DFT results

HSE06 predicts that Rb$_{2}$Pt (Fm-3m) has a calculated energy gap of 2.34 eV.

HSE06 gives cesium thorate (C2/m) a calculated energy gap of 4.40 eV.

HSEsol gives Be$_{5}$Ga$_{4}$B$_{6}$S$_{20}$ (I-4) a calculated energy gap of 3.37 eV.

HSE06 gives zavaritskite (BiOF) (P4/nmm) a calculated energy gap of 4.55 eV. In the lab, BiOF (P4/nmm) shows an optical gap of 3.67 eV (from a Tauc plot for an indirect gap, at an unstated temperature, by diffuse reflectance, on a powder).

HSE06 predicts that rock-salt tin monosulfide (Fm-3m) has a calculated energy gap of 0.00 eV. Measurements on SnS (α, herzenbergite) find a band gap of 1.1 eV (bulk).

HSE06 predicts that lithium tetrafluoroaluminate (Cccm) has a calculated energy gap of 9.80 eV.

G0W0 with spin-orbit coupling predicts that Li3TaO4 (Pmn21) has a calculated energy gap of 7.98 eV. In experiments on Li3TaO4 (alloy, Fm-3m), the band gap is 4.65 eV.

HSE06 gives OsSbTe (P2$_{1}$/c) a calculated energy gap of 1.45 eV.

HSE06 predicts that Ba$_{3}$Ho$_{2}$O$_{6}$ (Cmcm) (remark: 4f levels left out) has a calculated energy gap of 4.04 eV.

r2SCAN+U predicts that Na2FeBO4 (Pc) has a calculated energy gap of 3.18 eV.

PBE gives cubic barium stannate (Pm-3m) a calculated energy gap of 0.48 eV. Measurements on BaSnO3 (Pm-3m) find a band gap of 3.1 eV (perovskite).

HSE06 gives LaThTe$_{2}$Cl$_{3}$ (P4/nmm) a calculated energy gap of 0.73 eV.

HSE06 predicts that TlCl (Fm-3m) has a calculated energy gap of 3.16 eV. Experiment gives TlCl (Pm-3m) a band gap of 3.22 eV (indirect).

PBE predicts that Gd$_{3}$H$_{2}$O$_{2}$Cl$_{2}$ (P-3m1) has a calculated energy gap of 0.00 eV.

HSE06 predicts that Sr$_{2}$ZnO$_{2}$I$_{2}$ (I4/mmm) has a calculated energy gap of 3.08 eV.

HSE06 gives RbCuF$_{6}$ (R-3m) a calculated energy gap of 2.58 eV.

LAK gives BaSi2 (Pnma) a calculated energy gap of 0.00 eV. In the lab, BaSi2 (orthorhombic BaSi2 type, Pnma) shows a band gap of 1.3 eV (300 K, indirect).

HSE06 predicts that Cs$_{2}$CaYBr$_{6}$ (R3m) has a calculated energy gap of 1.07 eV.

r2SCAN+rVV10 predicts that Cs$_{2}$Tl$_{3}$I$_{7}$ (P4/mmm) has a calculated energy gap of 0.68 eV.

HSE06 gives thallium vanadium sulfide (I-43m) a calculated energy gap of 2.73 eV. Measurements on it find an optical gap of 1.8 eV (optical transmittance edge).

HSE06 gives silver triflate (R3) a calculated energy gap of 5.45 eV.

r2SCANh gives CsNaCdTe$_{2}$ (Cccm) a calculated energy gap of 2.69 eV.

rev-vdW-DF2 predicts that Ga$_{2}$ZrI$_{6}$ (P-31m) has a calculated energy gap of 0.80 eV.

r2SCAN+rVV10 predicts that RbLa$_{2}$CuS$_{6}$ (C2/m) has a calculated energy gap of 0.82 eV.